First-principles data

Pd₂Ga (Pnma, no. 62); a learned potential, at 300 K with vibrations, on a structure that the potential relaxed and DFT didn't; volume at 300 K from a machine-learned potential including vibrational effects: 14.45 Å^3/atom [experiment: volume = 14.43 Å³/atom (295 K, diffraction)]
LiIrSn₄ (I4/mcm, no. 140); r²SCAN; atomic volume: 20.8 Å^3/atom [experiment: volume = 20.21 Å³/atom (diffraction)]